Computed values

| Formula | Symmetry | System | Method | Result | measured |
|---|---|---|---|---|---|
| silicon dioxide (SiO2) | #1 | - | B3LYP | computed lowest direct bandgap 7.819 eV | SiO2 (P42/mnm): optical gap = 8.75 eV (single crystal, 290 K, optical absorption threshold) |
| antimony selenide iodide (SbSeI) | #62 | +2.25% biaxial strain parallel to (001), zero out-of-plane strain | HSE06@PBE | computed lowest direct bandgap 2.061 eV | - |
| RbY2TlSe4 | P-6m2 | -1% biaxial strain in the (11-20) plane | LAK | computed lowest direct bandgap 3.076 eV | - |
| C5H5NO3 | #62 | under an applied pressure of 1 GPa | HSE06+D3(BJ) | computed lowest direct bandgap 4.993 eV | - |
| C7H6N2 | P21 | at 0.5 GPa | sX-LDA | computed lowest direct bandgap 4.070 eV | - |
| ordered Mg0.5Cd0.5O | #129 | - | DFT-HSE06 | computed lowest direct bandgap 2.982 eV; hole conductivity effective mass (directional harmonic mean) 0.701 m0 | - |
| C13H17I2N5O2Pt | #2 | - | r2SCAN+D3(BJ) | computed lowest direct bandgap 2.072 eV | - |
| C8H6IN | #2 | - | HSE06+D3 | computed lowest direct bandgap 4.204 eV; hole conductivity effective mass (directional harmonic mean) 1.806 m0 | - |